LiAsSe2 (space group Cm)
functional: PBEsol
volume: 20.6 Å³/atom
measured: LiAsSe2 (Cc): volume 21.74 Å³/atom (100 K, diffraction)

B2 uranium antimonide
functional: r2SCAN
volume: 26.6 Å³/atom
measured: USb (Fm-3m): volume 29.85 Å³/atom (diffraction)